First-principles data

MACE-MPA-0 (machine-learned potential) gives IrCoIn2 in P4/mmm a formation energy from the elements of 0.04 eV atom⁻¹. MACE-MPA-0+D3(BJ) (machine-learned potential) gives KSeO4 in P-1 a mean atomic volume of 17.2 A^3/atom. SevenNet-l3i5 (machine-learned potential) gives fluoroperovskite TlCaF3 a formation energy from the elements of -3.08 eV atom⁻¹. BLYP predicts that NaAu5Zn in I-4m2 has a formation energy from the elements of -0.32 eV atom⁻¹. PBEsol+D3(BJ) predicts that arsenic(II) sulfide in P6_3mc (remark: doubtful: it includes the strain energy of another functional's geometry) has a ΔE (vs. C2/c phase) of 424.5 meV atom⁻¹. DFT (r2SCAN) predicts that potassium pentachlorooxomolybdate(V) in I4mm has a mean atomic volume of 25.6 A^3/atom. In the lab, K2MoOCl5 (Pnma) shows a volume of 25.21 Å³/atom (diffraction). rSCAN predicts that Cs4CdSc2Cl12 in R-3m (remark: doubtful) has a harmonic mean of the directional hole effective masses of 1.863 m₀. r2SCAN+SOC predicts that Na2FeRuSe6 in R-3 has a calculated energy band gap of 0.00 eV. DFT-PBEsol gives PbTi2SnO6 in Fm-3m (remark: without LO-TO splitting) a highest Γ-point phonon frequency of 807 cm^-1. DFT (r2SCAN) predicts that NbNi in Pmma (under uniaxial strain of -1.2% in the [001] direction) has a mean atomic volume of 14.0 A^3/atom. WC gives calcium zirconium trioxide in Cmcm (in the unit cell of SrZrO3) a calculated energy band gap of 3.38 eV. CAM-B3LYP gives SiGeS4 in I-4 a calculated energy band gap of 6.58 eV.